Computed values

- AlCu [#221]: rSCAN volume per atom 13.0 Å3/atom [observed: AlCu (C2/m): volume 14.03 Å³/atom (diffraction)]
- rock-salt CTa [#225]: DFT-r2SCAN volume per atom 11.1 Å3/atom [observed: volume 11.04 Å³/atom (diffraction)]
- AgC2N3 [#63]: rev-vdW-DF2 (remark: doubtful: two programs disagree under rev-vdW-DF2) volume per atom 14.2 Å3/atom [observed: AgC2N3 (Pnma): volume 14.53 Å³/atom (diffraction)]
- Pd3S [#63]: HISS volume per atom 15.6 Å3/atom
- CaFe2Ni3 [P6/mmm]: DFT-PBEsol volume per atom 13.7 Å3/atom
- ordered Mo0.5W0.5Cr5 [#51], periodic 2/2 multilayer: SevenNet-0 (machine-learned potential) volume per atom 12.4 Å3/atom
- GaIr2Sn [#187]: PET-OMat-S (machine-learned potential) volume per atom 18.4 Å3/atom
- AgCuNi4Pb2 [#25], periodic 1/1 multilayer: DFT-r2SCAN volume per atom 14.5 Å3/atom
- Au2FeNi [#99]: PET-OMat-S (machine-learned potential) volume per atom 14.7 Å3/atom
- GeHfN2O [#107]: DFT-r2SCAN volume per atom 15.2 Å3/atom
- Al2NiPtZr8 [#89]: DFT-HSE06 volume per atom 20.1 Å3/atom
- AlCo2CuGaTi [#26], periodic 2/2 multilayer: DFT-PBEsol volume per atom 12.2 Å3/atom
- ordered KTa0.5Nb0.5O3 [#160], periodic 1/1 multilayer: SCAN volume per atom 12.8 Å3/atom
- Co4Cu3Ni3Pt2 [#26], periodic 2/2 multilayer: DFT-PBEsol volume per atom 11.6 Å3/atom
- Cu3FeSe4 [P-43m]: DFT (LDA) volume per atom 19.1 Å3/atom
- OPb3Sn [#221]: SevenNet-0 (machine-learned potential) volume per atom 27.3 Å3/atom
- PbSnTe2 [#164], periodic 3/3 multilayer: DFT-r2SCAN volume per atom 34.2 Å3/atom
- O3W [#173]: DFT (LDA) volume per atom 11.4 Å3/atom [observed: O3W (P21/c): volume 13.24 Å³/atom (diffraction)]
- AgAl2BrS3 [#8]: PET-OMAD-S (machine-learned potential) volume per atom 23.1 Å3/atom
- tetragonal BCr2: r2SCAN+rVV10 volume per atom 9.2 Å3/atom [observed: volume 9.67 Å³/atom (diffraction)]
- Ag2InS4Sc [#82], periodic 1/1 multilayer: PET-MAD-S 1.6 (machine-learned potential) volume per atom 24.4 Å3/atom
- Pd3Ta [#59]: SOGGA volume per atom 14.8 Å3/atom [observed: Pd3Ta (I4/mmm): volume 15.01 Å³/atom (diffraction)]
- Pd2Pt2CoNi [P21/m], 2 + 2 superlattice: EAM (force field) volume per atom 13.5 Å3/atom
- Li2RbTe2Tl [#99]: MACE-MPA-0 (machine-learned potential) volume per atom 32.1 Å3/atom
- Ba2CPNIBr [Cm], 1 + 1 superlattice: DFT-PBEsol volume per atom 31.6 Å3/atom
- GeOPt [#29]: DFT-PBEsol volume per atom 13.7 Å3/atom
- ordered TiPdSi0.5Ge0.5 [#11], periodic 2/2 multilayer: DFT-PBEsol volume per atom 14.8 Å3/atom
- AgIn [#62]: MACE-MPA-0 (machine-learned potential) volume per atom 21.6 Å3/atom
- ordered MgSn0.5Si0.5N2 [#6], periodic 2/2 multilayer: DFT-r2SCAN volume per atom 12.3 Å3/atom
- C2W [#166]: r2SCAN+SOC volume per atom 8.6 Å3/atom
- AuC4CuRb2 [#123], periodic 1/1 multilayer: AM05 volume per atom 26.0 Å3/atom
- LaN2V [#123]: DFT-HSE06 volume per atom 13.4 Å3/atom